Simulation summary

Task: estimate the DD-r2SCANH with spin-orbit coupling result for vacancy-ordered double perovskite K2SnCl6 (space group No. 225).
Answer: computed band gap 5.51 eV

Q: What does r²SCAN give for LiSrBr3 (space group No. 194)?
A: The static dielectric constant is 7.3.

Q: What does optB86b-vdW give for HgF2·2H2O (space group No. 12)?
A: The volume is 10.2 Å³/atom.

Q: What does r2SCAN+rVV10 give for Na2LiAlF6 (space group No. 2)?
A: The formation energy is -3.43 eV/atom.

Q: What does r2SCAN+D4 give for LiAu(OH)2 (space group No. 72)?
A: The lowest optical vibration at Γ is 63 cm⁻¹ and the highest vibration at Γ, with the longitudinal shift is 3714 cm⁻¹.

Q: What does r²SCAN give for La2OsN4 (space group No. 139)?
A: The net magnetic moment is 0.00 μB/atom.

Experimentally, HfAl (Cmcm) has a formation enthalpy of -79.79 kJ/mol (direct synthesis calorimetry).
Q: What does r²SCAN give for CrB-type HfAl?
A: The formation energy is -0.45 eV/atom.

Task: estimate the PBEsol result for MgAlSiN3 (space group No. 4).
Answer: density 3.17 g/cm³